Simulation summary

## Cu2ZnGeTe4 in I-42m
r²SCAN results
net transport spin polarization along the majority-spin direction: 0.00 %
lowest Drude plasma frequency in any crystal direction: 0.49 eV
largest principal plasma frequency: 0.54 eV
ρλ: 551.6 10⁻¹⁶ Ω m²
ρλ along the best axis: 536.6 10⁻¹⁶ Ω m²
highest ρλ among the transport axes: 584.4 10⁻¹⁶ Ω m²

## Mg3Fe4V6O24 in P1
r2SCAN+U results
net magnetic moment μ: 0.00 μ_B/atom

## LiScSi2 in Cmcm
r²SCAN results
volume: 17.5 Å³/atom

## LaSc2S4 in Pnma
r2SCAN, for the best-conducting or the mean polarisation results
remark: above a zero of ε1 at 1.33 eV that is too damped to count
lowest plasmon energy for the most conductive or the average polarisation: 17.42 eV

## NaZn4Sb3 in P63/mmc, (11-20) surface
r2SCAN+rVV10 results
surface energy per unit area: 0.50 J m-2

## Hf3GeO8 in I-42m
r²SCAN results
volume: 10.8 Å³/atom

## Ba2PrOsO6 in C2/m
HSE06 results
remark: 4f levels left out
calculated Eg: 2.03 eV

## CuZn2InSe4 in I-42m
PBEsol, with the gap widened to HSE06's results
high-frequency dielectric constant with the band gap corrected to the HSE06 value: 7.5
total (electronic + ionic) dielectric constant with the gap shifted to that of HSE06: 10.7

## Na8Si7O18 in R-3c
r²SCAN results
D_calc: 3.03 g/cm³
formation energy ΔEcp relative to the most competing phases: 30 meV atom⁻¹
atomisation energy per atom: 5.47 eV per atom

## MgGeP2 in I-42d
Boltzmann equation in r2SCAN results
relative coherence contribution to the lattice thermal conductivity at 300 K (BTE, r2SCAN): 0.93 %
κph anisotropy ratio (max/min, 300 K, r2SCAN-BTE): 1.14
κ_lat along the lowest-conductivity axis (T = 300 K, BTE, r²SCAN): 22.61 W/mK
average phonon linewidth-to-frequency ratio at 300 K from the Boltzmann transport equation with r2SCAN: 0.67 %
average lattice thermal conductivity at 300 K from the Boltzmann transport equation with r2SCAN: 23.69 W/mK

## BaLaGaO4 in P212121
r²SCAN results
calculated direct gap Eg^dir: 4.70 eV

## Nd2BiO2 in I4/mmm, pH: 7
a Pourbaix diagram (r2SCAN, with tabulated energies of ions and oxides) results
aqueous decomposition free energy ΔG_pbx at 1.23 V and pH 7: 1.64 eV per atom
fraction of non-O, non-H atoms dissolved or released as gas at pH 7 and 1.23 V: 67 %
volume of O-bearing solid corrosion products normalized to the volume of material consumed (pH 7, 1.23 V): 0.4